Simulation summary

Boltzmann equation in the hybrid HSE06 run on tantalum vanadium oxide TaVO₄ [I4₁md], temperature: 300 (remark: without scattering by spins) finished: average κL at 300 K (HSE06, BTE) = 12.66 W/(m·K), smallest eigenvalue of κ_lat (HSE06, phonon BTE, T = 300 K) = 12.22 W/(m·K), lattice thermal conductivity anisotropy ratio κ_max/κ_min at 300 K (BTE, HSE06) = 1.05
Boltzmann equation in the hybrid HSE06 run on sodium lutetium fluoride (NaLuF₄) [P3], temperature: 300 finished: average κL at 300 K (HSE06, BTE) = 1.98 W/(m·K), smallest eigenvalue of κ_lat (HSE06, phonon BTE, T = 300 K) = 1.90 W/(m·K), lattice thermal conductivity anisotropy ratio κ_max/κ_min at 300 K (BTE, HSE06) = 1.14, average phonon linewidth-to-frequency ratio at 300 K from the Boltzmann transport equation with HSE06 = 4.50 %, off-diagonal share of the lattice thermal conductivity at 300 K in an HSE06 BTE calculation = 26.00 %
Boltzmann equation in the hybrid HSE06 run on magnesite (MgCO3) [R-3c], temperature: 300, grain: 20 finished: average κL at 300 K (HSE06, BTE) = 15.19 W/(m·K), smallest eigenvalue of κ_lat (HSE06, phonon BTE, T = 300 K) = 14.94 W/(m·K), lattice thermal conductivity anisotropy ratio κ_max/κ_min at 300 K (BTE, HSE06) = 1.03, average phonon linewidth-to-frequency ratio at 300 K from the Boltzmann transport equation with HSE06 = 0.91 %, off-diagonal share of the lattice thermal conductivity at 300 K in an HSE06 BTE calculation = 2.24 %, HSE06 mean lattice thermal conductivity κ_lat at 300 K including boundary scattering in 20 nm grains = 7.8 W/(m·K) [expt.: thermal conductivity = 7.32 W/(m K) (polycrystal, 99% dense, 308 K, steady state)]
Boltzmann equation in the hybrid HSE06 run on α-Al2O3 [R-3c], temperature: 300, grain: 20 finished: average κL at 300 K (HSE06, BTE) = 36.32 W/(m·K), smallest eigenvalue of κ_lat (HSE06, phonon BTE, T = 300 K) = 35.16 W/(m·K), lattice thermal conductivity anisotropy ratio κ_max/κ_min at 300 K (BTE, HSE06) = 1.10, average phonon linewidth-to-frequency ratio at 300 K from the Boltzmann transport equation with HSE06 = 0.73 %, off-diagonal share of the lattice thermal conductivity at 300 K in an HSE06 BTE calculation = 1.69 %, HSE06 mean lattice thermal conductivity κ_lat at 300 K including boundary scattering in 20 nm grains = 12.8 W/(m·K) [expt.: thermal conductivity = 30 W/(m K) (300 K)]
Boltzmann equation in the hybrid HSE06 run on sodium cuprate(III) (NaCuO₂) [C2/m], temperature: 300 finished: average κL at 300 K (HSE06, BTE) = 16.95 W/(m·K), smallest eigenvalue of κ_lat (HSE06, phonon BTE, T = 300 K) = 3.78 W/(m·K), lattice thermal conductivity anisotropy ratio κ_max/κ_min at 300 K (BTE, HSE06) = 10.27, average phonon linewidth-to-frequency ratio at 300 K from the Boltzmann transport equation with HSE06 = 2.20 %, off-diagonal share of the lattice thermal conductivity at 300 K in an HSE06 BTE calculation = 2.00 %
Boltzmann equation in the hybrid HSE06 run on β-barium orthotitanate, temperature: 300 finished: average κL at 300 K (HSE06, BTE) = 1.10 W/(m·K), smallest eigenvalue of κ_lat (HSE06, phonon BTE, T = 300 K) = 0.95 W/(m·K), lattice thermal conductivity anisotropy ratio κ_max/κ_min at 300 K (BTE, HSE06) = 1.38, HSE06 average phonon linewidth-to-frequency ratio at 300 K = 5.7 %, off-diagonal share of the lattice thermal conductivity at 300 K in an HSE06 BTE calculation = 34.62 %
Boltzmann equation in the hybrid HSE06 run on Si5As2 [C2/m], temperature: 300 finished: average κL at 300 K (HSE06, BTE) = 33.13 W/(m·K), smallest eigenvalue of κ_lat (HSE06, phonon BTE, T = 300 K) = 17.92 W/(m·K), lattice thermal conductivity anisotropy ratio κ_max/κ_min at 300 K (BTE, HSE06) = 3.24, average phonon linewidth-to-frequency ratio at 300 K from the Boltzmann transport equation with HSE06 = 0.40 %, off-diagonal share of the lattice thermal conductivity at 300 K in an HSE06 BTE calculation = 0.00 %
Boltzmann equation in the hybrid HSE06 run on K₂NaTlZn₆O₈ [P2₁], temperature: 300 finished: average κL at 300 K (HSE06, BTE) = 1.08 W/(m·K), smallest eigenvalue of κ_lat (HSE06, phonon BTE, T = 300 K) = 0.83 W/(m·K), lattice thermal conductivity anisotropy ratio κ_max/κ_min at 300 K (BTE, HSE06) = 1.66, average phonon linewidth-to-frequency ratio at 300 K from the Boltzmann transport equation with HSE06 = 4.39 %, off-diagonal share of the lattice thermal conductivity at 300 K in an HSE06 BTE calculation = 44.55 %